{"compound": "orthorhombic PdSeS", "space_group": "Pca21", "system": "+1.6% equibiaxial strain in (001)", "method": "rev-vdW-DF2", "remark": "doubtful", "energy relative to the unstrained cell [meV/atom]": 1.163}
{"compound": "TaWSe2Te2", "space_group": "P-6m2", "method": "PBE+D3(BJ)", "volume [Å³/atom]": 22}
{"compound": "Al2TeSe", "system": "ultrathin sheet", "method": "PET-MAD-S 1.6 (machine-learned potential)", "mean in-plane Young's modulus of the sheet [N/m]": 63.06}
{"compound": "tetragonal Ca3BiVO7", "space_group": "I4mm", "method": "PET-OMat-S (machine-learned potential)", "volume [Å³/atom]": 15}
{"compound": "trigonal InAl3N4", "space_group": "P3m1", "method": "PBE", "computed smallest direct gap [eV]": 1.325}
{"compound": "tetragonal ScLuAl2O6", "space_group": "I-42m", "method": "LDA", "mean electron mass [m_e]": 1.12}
{"compound": "CuAu-ordered Ga2PAs", "space_group": "P-4m2", "system": "-0.8% equibiaxial strain in (001)", "method": "PBE", "mean electron mass [m_e]": 0.06}
{"compound": "HgCd2S2Se", "space_group": "P3m1", "system": "-2.4% biaxial strain in the (0001) plane", "method": "PBEsol", "volume [Å³/atom]": 25}
{"compound": "hexagonal Lu2O3 (lutetium oxide)", "space_group": "P6/mmm", "experiment": "Lu2O3 (Ia-3): electronic permittivity = 4, refractive index = 1.93 (ceramic, at 532 nm)", "method": "PBEsol", "lowest optical phonon at the zone centre (negative if imaginary) [cm⁻¹]": 102.3, "mean electronic relative permittivity": 3.431, "long-wavelength refractive index (mean over directions)": 1.852, "birefringence (extraordinary less ordinary index)": 0.285}
{"compound": "monoclinic AlTaO4 (aluminum tantalate)", "space_group": "C2/c", "system": "+0.75% equibiaxial strain in (001)", "experiment": "unstrained AlTaO4 (C2/m): volume = 11.73 Å³/atom (diffraction)", "method": "PBEsol", "volume [Å³/atom]": 10}
{"compound": "monoclinic LuGaAl2O6", "space_group": "C2/m", "method": "PBEsol", "energy of formation [eV/atom]": -2.8}
{"compound": "In2AlSb3", "space_group": "P3m1", "system": "+1% uniaxial strain along [11-20]", "method": "PBEsol", "computed band gap [eV]": 0.3}
{"compound": "rhombohedral Li2TaNbO6", "space_group": "R3", "system": "-4.5% [11-20] uniaxial strain", "method": "PBEsol", "mean transverse strain [%]": 1.091}
{"compound": "SnSiS2Se2", "system": "ultrathin sheet", "method": "SCAN", "remark": "doubtful", "ionization energy [eV]": 5.9}
{"compound": "trigonal Pb2SbBr", "space_group": "P3m1", "method": "PBEsol", "remark": "without LO-TO splitting", "top optical phonon [cm-1]": 119}
{"compound": "trigonal Ga3AlN4", "space_group": "P3m1", "system": "-1.5% [0001] uniaxial strain", "method": "PBE", "static permittivity": 10}
{"compound": "orthorhombic Nb3TaSi8", "space_group": "C222", "method": "PET-OMat-S (machine-learned potential)", "energy of formation [eV/atom]": -0.5}
{"compound": "rhombohedral perovskite potassium niobate", "system": "+1.6% equibiaxial strain in (0001)", "method": "WC", "computed band gap [eV]": 2.5}
{"compound": "ScVCu2", "space_group": "P4/mmm", "method": "LDA", "density of states within about 0.2 eV of the Fermi level [states/eV per atom]": 1.045, "mean Fermi velocity [10⁵ m/s]": 2.428, "spin polarisation near the Fermi level [%]": 13.55, "largest spin moment on one atom [μB]": 1.447}
{"compound": "monoclinic Ni5Ge3", "space_group": "C2/c", "system": "-3% equibiaxial strain in (100)", "method": "optB86b-vdW", "density of states within about 0.4 eV of the Fermi level [states/eV per atom]": 0.514}
{"compound": "β-tridymite SiO2", "space_group": "P63/mmc", "system": "+1.6% uniaxial strain along [0001]", "experiment": "unstrained SiO2 (P42/mnm): highest zone-centre phonon = 966.2 cm⁻¹ (Raman)", "method": "Vashishta (force field)", "remark": "without LO-TO splitting", "top optical phonon [cm-1]": 554}
{"compound": "CoNiCu2", "space_group": "R-3m", "method": "EAM (force field)", "lowest optical phonon at the zone centre (negative if imaginary) [cm⁻¹]": 90.26}
{"compound": "tetragonal Pb2HfTiO6", "space_group": "I4/m", "method": "PBE", "energy of formation [eV/atom]": -2.4}
{"compound": "Mg2TiMnO6", "space_group": "P4/mmm", "method": "PBE+U", "remark": "not the ground state", "net moment [μB/atom]": 0.3}